LDA predicts that the (001) surface of Pb2RuBiO6 (P21/c) (12.5 Å film) (remark: not the ground state; doubtful: it includes the strain energy of another functional's geometry) has a surface energy of 0.95 J/m². LDA gives the (110) surface of CsPSSe2 (Immm) (5.7 Å film) (remark: doubtful: it includes the strain energy of another functional's geometry) a surface energy of 0.13 J/m². r2SCAN gives Fe_Mo in A15 Mo3Pt (Pm-3n) (1 in 24) a lattice constant a of 4.976 Å, a mean distance from the doped site to its 14 nearest neighbours of 2.873 Å and a change in volume per atom of -0.495 %. HSE06 predicts that CSiGe2 (Pmn21) (remark: doubtful: it includes the strain energy of another functional's geometry) has an energy of mixing from CSi3 and CGe3 in the Pmmn structure of 0.815 meV/atom. r2SCAN predicts that ordered Ga2Se1.5Te1.5 (Cm) (remark: doubtful) has a hole mass (harmonic mean over directions) of 0.895 m_e. r2SCAN gives Ca4Ga2Al (R-3m) a density of states within about 0.2 eV of the Fermi level of 0.462 states/eV per atom. AM05 gives As_Te in Mg2SiTe4 (I-42m) (1 in 20) (remark: doubtful: it includes the strain energy of another functional's geometry) a substitution energy of 1.30 eV. HSE06 gives the (100) face of Nb2PdSi2 (P4/mbm) (19.1 Å film) (remark: doubtful: it includes the strain energy of another functional's geometry) a surface energy of 2.58 J/m². HSEsol gives the (100) surface of CdZn4Se4Te (Imm2) (8.2 Å film) an ionization energy of 6.02 eV. PBEsol predicts that WPt2Cu (P4/mmm) has an elastic constant C13 of 206.0 GPa, an elastic constant C33 of 335.7 GPa, an elastic constant C44 of 146.5 GPa, a Poisson's ratio (Hill average) of 0.298, a longitudinal speed of sound in a polycrystal of 4.747 km/s and a transverse speed of sound in a polycrystal of 2.544 km/s. vdW-DF-cx predicts that Ir_Ge in chalcopyrite ZnGeP2 (1 in 8) (remark: doubtful: the moment doesn't fit the electron count, so bands are partly filled on this k-mesh) has a net spin moment of the cell of 0.768 μB and a largest spin moment on one atom of 0.268 μB. r2SCAN gives Au_Pd (site 5 of 7) in Pd13Ag3 (Amm2) (1 in 26) a density of states within about 0.4 eV of the Fermi level of 1.293 states/eV per atom. PBEsol gives neutral Va_Ga (site 2 of 3) in ordered In0.125Ga0.625Al0.25N (C222) (32-atom cell, from the pure elements) a formation energy of 7.45 eV. PBEsol gives neutral Va_V (site 1 of 2) in TiV5Sb2 (P-4m2) (32-atom cell, from the pure elements) a formation energy of 1.62 eV. HSE06 gives the (001) face of YbNi4As2 (P42/mnm) (5.5 Å film) (remark: doubtful: it includes the strain energy of another functional's geometry) a surface energy of 1.50 J/m². r2SCAN gives Mg_Ga (next to 1 As and 3 P) in GaAl2PAs2 (P3m1) (1 in 8) a lattice constant a of 3.973 Å, a lattice constant c of 19.48 Å, a mean distance from the doped site to its 4 nearest neighbours of 2.514 Å and a change in volume per atom of 0.765 %. PBEsol gives PtPdTeSe3 (Pc) (remark: without LO-TO splitting) a highest zone-center phonon of 245 cm⁻¹. r2SCAN gives a neutral Pb vacancy (site 2 of 2) in Pb3Zr2TiO9 (Amm2) (30-atom cell) a mean outward shift of the defect site's first shell of neighbours of 0.222 Å and a largest shift of a host atom of 0.282 Å. PET-OMAD-S (machine-learned potential) predicts that the (101) face of Y5Ru4Ga (P4/mmm) (13.3 Å film) has a surface energy of 1.75 J/m². HSE06 predicts that the (100) face of CdZn2O3 (I-4m2) (8.3 Å film) has an ionization energy of 6.39 eV. r²SCAN-L gives MgHgZn4Te6 (Cm) a calculated widest gap near the Fermi level of 1.104 eV and a calculated gap between filled and empty levels of 1.104 eV. PBEsol predicts that neutral Zn_i in Zr3PdAu2Zn3 (P-62m) (27-atom cell, from the pure elements) has a formation energy of 0.98 eV. MS0 gives P substituting for N in Ti7GaN2 (Fm-3m) (1 in 8) (remark: doubtful: the average over energy may be far from the value at the Fermi level itself, and can even change the other way) a density of states within about 0.4 eV of the Fermi level of 0.829 states/eV per atom. MS1 predicts that Ni_Al in β-Al2TiO5 (12.5% Ni) (remark: doubtful: the result may owe much to the strain of another method's geometry) has a calculated widest gap near the Fermi level of 0.716 eV and a calculated gap between filled and empty levels of 0.484 eV. HISS gives a sheet of AlGeTe3 (P-31m) (2 layers) a calculated smallest direct gap of 2.203 eV and a hole mass (harmonic mean over directions) of 0.237 m_e. PBEsol predicts that an atomically thin sheet of SnSbTe3 (P21/m) (1 layer) (remark: doubtful: it includes the strain energy of another functional's geometry) has a formation energy of -0.12 eV per atom. r²SCAN+rVV10 gives the (100) surface of TiCoGe2 (P4/nmm) (9.2 Å film) a density of states within about 0.2 eV of the Fermi level of 0.569 states/eV per atom. HSE06 predicts that a neutral Ga vacancy (6-fold site) in Sr3Ni3Ga4 (R3m) (30-atom cell, from the pure elements) (remark: doubtful: it includes the strain energy of another functional's geometry) has a formation energy of 2.08 eV. rev-vdW-DF2 predicts that an atomically thin sheet of ZrTi2Se6 (C2/m) (2 layers) has a work function of 5.56 eV. PBEsol gives La4In2O (I4/mmm) a density of states within about 0.2 eV of the Fermi level of 0.871 states/eV per atom, a shear modulus (Hill average) of 17.58 GPa, a Young's modulus (Hill average) of 47.82 GPa, an elastic constant C11 of 108.9 GPa, an elastic constant C12 of 38.44 GPa and an elastic constant C13 of 40.66 GPa. r²SCAN+SOC gives WIr (P4/mmm) a volume of 14.9 Å³ per atom. As measured, WIr (Pmma) has a volume of 14.78 Å³/atom (diffraction). HSE06 predicts that a neutral Zn vacancy (site 2 of 3) in BaPtZn4 (Pmma) (24-atom cell, from the pure elements) (remark: doubtful: it includes the strain energy of another functional's geometry) has a formation energy of 0.58 eV.